Formula & Symmetry & System & Functional & Result & experiment \\
\hline
terbium niobium oxide TbNbO4 & C2/c, No. 15 & - & DFT-r2SCAN & fraction of the positive contribution to thermal expansion canceled by modes with negative Grüneisen parameters at 300 K (r2SCAN) 0.00 %; min. directional CLTE (r2SCAN, 300 K) -19.0 ppm/°C; r2SCAN linear thermal expansion coefficient (LTEC) along the direction of maximum expansion at 300 K 37.4 ppm/°C; spread of the three axial thermal expansion coefficients at 300 K (r2SCAN) 56.3 ppm/°C; r2SCAN linear CTE along the least expanding axis at 300 K -19.0 ppm/°C & - \\
GeO2 & Pa-3, No. 205 & element: Ge & harmonic phonons in HSE06 (as a correction to r²SCAN's) & lowest HSE06 optical phonon frequency at Γ (negative if imaginary) 194 cm⁻¹; ω_max(Γ) (HSE06, no LO-TO splitting) 732 cm⁻¹; HSE06-calculated lowest vibrational frequency among modes that double the unit cell (negative for an unstable mode) 148 cm⁻¹; frequency of the most unstable phonon mode in HSE06 (negative, or 0 if all modes are stable) 0 cm⁻¹; highest HSE06 phonon frequency 775 cm⁻¹; average phonon frequency (HSE06) 454 cm⁻¹ & GeO2 (rutile, P42/mnm): highest zone-centre phonon 870 cm⁻¹ (single crystal, nonpolarized backscattering Raman) \\
Mg2Hf2Te4IBr3 & P3m1, No. 156 & - & r²SCAN+D4 & K0 20 GPa & - \\
columbite TiO2 & - & temperature: 300, bands: hse06, carriers: holes, doping: 19 & perturbation theory (r²SCAN) & high-frequency dielectric constant used as input to AMSET 6.7 & - \\
In4AsP3 & I-42m, No. 121 & - & Boltzmann equation in r²SCAN+rVV10 & highest-to-lowest directional ratio of lattice thermal conductivity κl at 300 K obtained by solving the BTE with r2SCAN force constants 1.21; worst-direction phonon thermal conductivity kph at 300 K (Boltzmann transport, r2SCAN) 29.67 W/(m K); average frequency-normalised phonon linewidth at 300 K (Boltzmann transport, r2SCAN) 0.63 %; direction-averaged lattice thermal conductivity κL at 300 K from dispersion-corrected r2SCAN 33.9 W/(m K) & - \\
YTaNb2O6 & Cmcm & - & DFT-r2SCAN & formation energy per atom -2.99 eV per atom & - \\
SnGe2O6 & P42/mnm & - & r²SCAN with the gap of HSE06, with independent particles & max. principal optical refractive index extrapolated to zero photon energy 1.98; WDD single-effective-oscillator energy Eo 10.9 eV & - \\
Cu2(NH3)4SO4 & P-421c, No. 114 & - & r²SCAN+U & formation energy per atom -0.68 eV per atom & - \\
lanthanum mercury thorium oxide La2HgThO6 & R-3m, No. 166 & - & DFT-HSE06 & theoretical lowest direct bandgap 3.74 eV & - \\
ruthenium beryllium silicide RuBeSi & I4mm, No. 107 & - & DFT-r2SCAN & net magnetization 0.00 μ_B/atom & - \\
Sr6La3Ga2GeV6O27 & P-31m, No. 162 & - & DFT-r2SCAN & theoretical E_gap 0.00 eV & - \\
calcium iron hydride CaFeH3 & Pm-3m, No. 221 & (111) surface & DFT-r2SCAN & specific surface energy 1.11 J m-2 & - \\
calcium osmium oxide CaOs2O6 & P-31m, No. 162 & - & DFT-r2SCAN & formation energy per atom -1.67 eV per atom & - \\
Nb3As2Te2 & P-3m1, No. 164 & scheme: MBD-FI, parts: layers & the tool for HSE06 with many-body dispersion & HSE06 exfoliation energy without dispersion correction -2.2 meV/Å² & - \\
PbSn2GeTe4 & Cm & temperature: 300 & r²SCAN+rVV10 & lattice contribution to the thermal conductivity at 300 K, maximized over direction (Boltzmann equation, r2SCAN functional) 1.19 W/(m K); isotropic average of the lattice thermal conductivity tensor at 300 K without isotopic disorder (phonon Boltzmann equation, r2SCAN meta-GGA) 1.00 W/(m K); four-phonon scattering rate of heat-carrying phonons normalized to their total rate at 300 K (Boltzmann equation, r2SCAN functional) 13.3 %; phonon MFP at 50% of cumulative κL at 300 K from the Boltzmann transport equation with r2SCAN 8.2 nm; a-axis lattice thermal conductivity at 300 K (r2SCAN, phonon BTE) 0.79 W/(m K); b-axis lattice thermal conductivity at 300 K from the Boltzmann transport equation with r2SCAN 1.19 W/(m K) & - \\
AgIn2AsTe2 & I-4m2, No. 119 & - & r²SCAN+rVV10 & volumetric mass density 5.85 g/cm^3; energy above the convex hull of competing phases 12 meV atom⁻¹; cohesive energy per atom 3.08 eV per atom & - \\
Tl2ZnSnS4 & I-42m & - & DFT-r2SCAN & net magnetization 0.00 μ_B/atom & - \\
AlSiP & P3m1, No. 156 & - & HSE06 with spin-orbit coupling where it matters, at 300 K & m*_DOS,h (HSE06) 1.08 m_e & - \\
LiAlSi3As4 & Pmc21, No. 26 & - & r²SCAN+rVV10 & net magnetization 0.00 μ_B/atom & - \\
TiVMn3Fe4Si3 & P3m1, No. 156 & - & DFT-r2SCAN & formation energy per atom -0.38 eV per atom & - \\
nickel palladium oxide NiPd4O5 & Ama2, No. 40 & - & r²SCAN+U & K0 174 GPa & - \\
Ge2SbTe2 & R3m, No. 160 & - & r²SCAN+rVV10 & mean atomic volume 28.2 Å³ per atom & - \\
copper molybdenum oxide CuMo2O7 & C2, No. 5 & - & DFT-r2SCAN & shear modulus G 38 GPa; Young's modulus 98 GPa & - \\
half-Heusler LiAlSi & - & (110) surface & DFT-r2SCAN & electron work function 4.45 eV & - \\